Compound	Space group	System	Theory	Result	expt.
GdKSe2	R-3m	on the lattice of GdTlSe2	GGA-PBEsol	bulk modulus 41 GPa	-
hexagonal MoNi7	P-6m2	-	GGA-PBEsol	volume 11 Å³ per atom	-
Na2Ta2Se3S	P3m1	-	MS-B86bl	energy of formation -0.9 eV per atom	-
monoclinic SrHg2InBi	C2/m	+1% biaxial strain in the (010) plane	BEEF-vdW	volume 32 Å³ per atom	-
orthorhombic ordered HgSnS0.5Te1.5	Pmmm	-	PET-OMAD-S (machine-learned potential)	bulk modulus 51 GPa	-
Fe-langasite Sr3Fe3Si2SbO14	-	spins up-up-down	WC	largest spin moment on one atom 3.988 μB; energy relative to the parallel start -46.45 meV per Fe atom	Sr3Fe3Si2SbO14 (P321): ordered moment 4.31 μB (for Fe, 1.8 K, neutron powder diffraction)
MgCu2SiSSe3	P1	P1 order with 67% unlike pairs	SevenNet-l3i5 (machine-learned potential)	energy relative to the Cm order with 67% unlike pairs 9.435 meV/atom	-
trigonal In2Al4P3As3	P3m1	-	r²SCAN	density 3.880 g/cm³; mean distance to the nearest neighbour 2.433 Å; lattice constant a 4.039 Å; lattice constant c 19.85 Å; mean distance from the As site to its 4 nearest neighbours 2.516 Å	-
TlSe-type In0.5Ga0.5Se	-	+1.6% uniaxial strain along [110]	AM05	calculated band gap 0.0 eV	-
trigonal ordered Mg0.8Cd0.2Te	P3m1	-	HSE	calculated band gap 2.5 eV	-
CaLiGe	P63/mmc	-	GGA-PBEsol	lowest optical phonon at the zone centre (negative if imaginary) 65.69 cm⁻¹	-
monoclinic Pt4AgPdGe2	Cm	-	PET-OMAD-S (machine-learned potential)	shear modulus (Hill average) 38.73 GPa; Young's modulus (Hill average) 108.2 GPa; Poisson's ratio (Hill average) 0.397; longitudinal speed of sound in a polycrystal 3.814 km/s; transverse speed of sound in a polycrystal 1.578 km/s; elastic Debye temperature 214.5 K	-
monoclinic C6H8Cl2N2Ni	P2/c	-	PBEsol+DMFT	largest lasting moment of a d shell in the paramagnet 1.526 μB; largest instantaneous moment of a d shell 1.624 μB	-
Mg3CdZn2S6	Cm	-	HSE	lattice constant a 14.65 Å; lattice constant b 3.974 Å; lattice constant c 9.473 Å; density 3.172 g/cm³; mean distance to the nearest neighbour 2.400 Å; β of the conventional cell 105.1 °	-
hexagonal Ti7NbS8	P-6m2	-	GGA-PBEsol	density of states within about 0.4 eV of the Fermi level 0.386 states/eV per atom	-
rhombohedral Ag3NbS3Se	R3m	-	r²SCAN	energy of formation -0.6 eV per atom	-
orthorhombic Ge4H11NO2Te	Pmn21	-	TPSS	mean electron mass 1.16 electron masses	-
vacancy-ordered double perovskite Cs2PtCl6	-	-0.8% uniaxial strain along [110]	GGA-PBEsol	calculated band gap 1.9 eV	unstrained Cs2PtCl6 (Fm-3m): optical gap 2.16 eV (powder)
tetragonal Pt2Ni3	I4/mmm	-	GGA-PBEsol	net moment 0.5 μB per atom	-
tetragonal La2SiO2	I4/mmm	-	GGA-PBEsol	energy of formation -2.3 eV per atom	-
rhombohedral ordered Al0.5In0.5S	R3m	-	HSE	calculated band gap 0.4 eV	-
monoclinic Ba2Sr4N3H3	C2/m	+0.5% biaxial strain in the (010) plane	MS-PBEl	calculated smallest direct gap 2.127 eV	-
hexagonal W3GaC2	P63/mmc	-0.8% biaxial strain in the (0001) plane	TASK	density of states within about 0.4 eV of the Fermi level 0.567 states/eV per atom	-
orthorhombic WTeO6	Cmmm	-	GGA-PBEsol	mean electron mass 0.39 electron masses	-